{"compound": "Be3Cd2Zn2Se7", "space_group": "R3m", "method": "MACE-MPA-0+D3(BJ) (machine-learned potential)", "remark": "without LO-TO splitting", "highest zone-center phonon frequency [cm-1]": 548}
{"compound": "V3S4Se2", "space_group": "P-3m1", "system": "on the lattice of Sn3S4Se2", "method": "rVV10", "remark": "without LO-TO splitting", "highest zone-center phonon frequency [cm-1]": 214}
{"compound": "PtTe2", "system": "sheet", "method": "PBE", "remark": "without LO-TO splitting", "highest zone-center phonon frequency [cm-1]": 176}
{"compound": "hexagonal ordered W₀.₅Mo₀.₅S₂", "space_group": "#187", "system": "(0001) biaxial strain, ε = -1%", "method": "GFN1-xTB (tight binding)", "remark": "doubtful: it relaxed to a cell whose proportions differ from the given one's by over 8%; without LO-TO splitting", "highest zone-center phonon frequency [cm-1]": 451}
{"compound": "cubic NiSi", "space_group": "#221", "system": "lattice fixed to that of NiAl", "method": "SevenNet-l3i5 (machine-learned potential)", "remark": "without LO-TO splitting", "highest zone-center phonon frequency [cm-1]": 147, "measured": "NiSi (Pnma): highest zone-centre phonon 398 cm⁻¹ (film, Raman scattering at room temperature)"}
{"compound": "SiC2", "space_group": "P-3m1", "system": "-0.5% biaxial strain in the (0001) plane", "method": "non-SCC DFTB (tight binding)", "remark": "without LO-TO splitting", "highest zone-center phonon frequency [cm-1]": 1168}
{"compound": "tetragonal ordered Ge₀.₇₅Si₀.₂₅", "space_group": "#115", "system": "under uniaxial strain of -0.75% in the [100] direction", "method": "PET-OMat-S (machine-learned potential)", "remark": "without LO-TO splitting", "highest zone-center phonon frequency [cm-1]": 385}
{"compound": "rhombohedral Sb", "space_group": "R-3m", "system": "at 1 GPa", "method": "PBE", "remark": "without LO-TO splitting", "highest zone-center phonon frequency [cm-1]": 142, "measured": "Sb (rhombohedral beta-antimony, R-3m) at ambient pressure: highest zone-centre phonon 150.1 cm⁻¹ (Raman microscopy)"}
{"compound": "tetragonal ordered CuCd₀.₅Zn₀.₅O₂", "space_group": "#123", "method": "r2SCAN", "remark": "without LO-TO splitting", "highest zone-center phonon frequency [cm-1]": 582}
{"compound": "cubic CuAl", "space_group": "#221", "method": "LDA", "remark": "without LO-TO splitting", "highest zone-center phonon frequency [cm-1]": 269}
{"compound": "trigonal InGaAlSb₃", "space_group": "#156", "method": "MACE-MPA-0+D3(BJ) (machine-learned potential)", "remark": "without LO-TO splitting", "highest zone-center phonon frequency [cm-1]": 300}
{"compound": "orthorhombic NbTi₂O₆", "space_group": "#21", "method": "MACE-MPA-0 (machine-learned potential)", "remark": "without LO-TO splitting", "highest zone-center phonon frequency [cm-1]": 725}
{"compound": "tetragonal Au₄BN₂Cl", "space_group": "#123", "method": "PET-OMAD-S (machine-learned potential)", "remark": "without LO-TO splitting", "highest zone-center phonon frequency [cm-1]": 1437}
{"compound": "monoclinic In₂AlNAs₂", "space_group": "#8", "method": "PET-OMAD-S (machine-learned potential)", "remark": "without LO-TO splitting", "highest zone-center phonon frequency [cm-1]": 668}
{"compound": "monoclinic Zr₂Pd₅Zn₅", "space_group": "#8", "method": "PET-OMat-S (machine-learned potential)", "remark": "without LO-TO splitting", "highest zone-center phonon frequency [cm-1]": 308}
{"compound": "In4Se3S", "space_group": "Pm-3m", "system": "-1.5% uniaxial strain along [111]", "method": "PBEsol", "remark": "without LO-TO splitting", "highest zone-center phonon frequency [cm-1]": 157}